Computed values

HLE16 predicts that Mg2Hg3Te5 (space group I-4m2) has an average electron effective mass of 0.11 m_e.
r²SCAN predicts that InTe (space group Fm-3m) (+2.4% biaxial strain in the (111) plane) has a lattice parameter a of 6.278 Å, a density ρ of 6.519 g/cm³, an average nearest-neighbor distance of 3.139 Å, a min. In–1NN distance of 3.139 Å, a longest center-to-vertex distance in the In coordination polyhedron of 3.139 Å and a perpendicular strain ε⊥ along the (111) normal of -2.534 %. Experiment gives unstrained InTe (Fm-3m) a = 6.154 Å. Experiment gives unstrained InTe (I4/mcm) a density of 6.29 g/cm³ (298 K).
r²SCAN predicts that Ag₂CdSiS₃Te (space group Cm, monoclinic) has an average electron effective mass of 0.19 m_e.
HSE06 predicts that ordered GeS₀.₂Te₀.₈ (space group R3m, rhombohedral) (remark: doubtful: two programs disagree under PBEsol) has a lattice parameter c of 85.32 Å.
GFN1-xTB (tight binding) predicts that Al5P3As2 (space group I-4m2) (remark: without LO-TO splitting) has a highest optical phonon frequency at Γ of 425 cm⁻¹.
LDA gives BaZrO3 (space group I4/mcm) (+3% shear strain between [110] and [001]) a strain-induced change in total energy of 3.138 meV per atom and a shear stress component of 2.520 GPa.
rVV10 gives Sn2PtSe6 (space group P-31m) (-0.75% biaxial strain in the (0001) plane) (remark: without LO-TO splitting) a highest optical phonon frequency at Γ of 215 cm⁻¹.
r²SCAN gives Ti₂Co₃Al (space group R-3m, rhombohedral) a formation energy from the elements of -0.30 eV/atom.
r²SCAN predicts that Be₂TeO (space group P-4m2, tetragonal) has a density of states N(E) averaged over approximately EF ± 0.4 eV of 0.097 states/eV per atom.
PBEsol gives ordered CdS₀.₇₅Te₀.₂₅ (space group Pm, monoclinic) a formation energy from the elements of -0.55 eV/atom.
MACE-MPA-0 (machine-learned potential) gives SrPdPt₂O₆ (space group Cmmm, orthorhombic) a V/N of 12.7 Å3/atom.
r²SCAN+SOC gives TaAlIr₃ (space group Cmcm, orthorhombic) a V/N of 14.9 Å3/atom.
LDA gives Fe3S4 (space group Fd-3m) (at 5 GPa) a density of states N(E) averaged over approximately EF ± 0.4 eV of 1.206 states/eV per atom and a highest spin magnetic moment among all atomic sites of 0.000 Bohr magnetons.
HSE06 gives Zn₂MgO₃ (space group P-3m1, trigonal) a theoretical minimum vertical band gap of 3.662 eV. In experiments on Zn2MgO3 (alloy, P63mc), the band gap is 3.99 eV (film, optical transmission).
PBEsol predicts that ordered GeS₁.₇₅Te₀.₂₅ (space group R3m, rhombohedral) has a formation energy from the elements of -0.20 eV/atom.
PBEsol+SOC gives MgCo₅ (space group P-62m, hexagonal) a density of states N(E) averaged over approximately EF ± 0.2 eV of 1.017 states/eV per atom, a highest spin magnetic moment among all atomic sites of 1.496 Bohr magnetons and a largest orbital moment magnitude on any atom of 0.085 Bohr magnetons.
r²SCAN gives Rb₂PoCl₆ (space group I4/m, tetragonal) (remark: without LO-TO splitting) a highest optical phonon frequency at Γ of 289 cm⁻¹.
vdW-DF3-opt1 gives AgPF₆ (space group Fm-3m, cubic) a theoretical energy band gap of 2.99 eV.
PBEsol gives ordered BeZnTe₀.₅S₁.₅ (space group Pm, monoclinic) an incompressibility of 76 GPa.
r²SCAN gives GaBAsSb (space group Cc, monoclinic) an average distance from the B site to its 4 nearest neighbors of 2.213 Å.
LDA (VWN) predicts that Hf₂WAl₃ (space group R-3m, rhombohedral) has a theoretical energy band gap of 0.00 eV.
PBEsol predicts that HfTeH₂ (space group Pmn2₁, orthorhombic) has a formation energy from the elements of -0.60 eV/atom.
HSE06+D3(BJ) predicts that montroydite (HgO) has a theoretical minimum vertical band gap of 2.714 eV.
LDA gives HfTi4S3Se7 (space group P3m1) (on the lattice of HfSn4S3Se7) (remark: doubtful: the gap is so narrow that the bands may be crossed or inverted) a theoretical minimum vertical band gap of 0.088 eV.